At the GGA-PBEsol level, double perovskite Ba₂YTaO₆ [Fm3̄m] (+2% uniaxial deformation along [110], cell otherwise fixed) shows a calculated band gap of 3.26 eV. When unstrained Ba2YTaO6 (Fm-3m) is measured, the band gap is 4.6 eV (powder, diffuse reflectance).